First-principles data

We ran PET-OMat-S (machine-learned potential) on AuCuBi (space group P4/nmm) (remark: doubtful: it relaxed to a cell whose proportions differ from the given one's by over 8%) and found that its shear modulus (Hill average) is 16.36 GPa, its Young's modulus (Hill average) is 45.94 GPa, its elastic constant C11 is 88.68 GPa, its elastic constant C12 is 67.28 GPa, its elastic constant C13 is 78.65 GPa and its elastic constant C33 is 104.2 GPa.

We ran MACE-MPA-0 (machine-learned potential) on SnO2 (space group P3221) and found that its shear modulus (Hill average) is 4.37 GPa, its Young's modulus (Hill average) is 10.28 GPa, its elastic constant C11 is 15.67 GPa, its elastic constant C12 is 4.91 GPa, its elastic constant C13 is -1.58 GPa and its elastic constant C33 is 13.98 GPa. As measured, SnO2 (P42/mnm) has a shear modulus of 101 GPa (single crystal, Voigt-Reuss-Hill average of ultrasonic elastic constants) and a Young's modulus of 233 GPa.

When wurtzite GeC (space group P63mc) (started as wurtzite) is calculated with GFN1-xTB (tight binding), the shear modulus (Hill average) is 109.2 GPa, the Young's modulus (Hill average) is 266.7 GPa, the energy relative to the P3m1 structure is 6.37 meV/atom, the Poisson's ratio (Hill average) is 0.222 and the Vickers hardness (empirical estimate) is 16.48 GPa.

We ran PET-OMat-S (machine-learned potential) on Al5Sb4Bi (space group R3m) and found that its shear modulus (Hill average) is 27.00 GPa, its Young's modulus (Hill average) is 67.80 GPa, its Poisson's ratio (Hill average) is 0.256, its longitudinal speed of sound in a polycrystal is 4.287 km/s, its transverse speed of sound in a polycrystal is 2.457 km/s and its elastic Debye temperature is 259.1 K.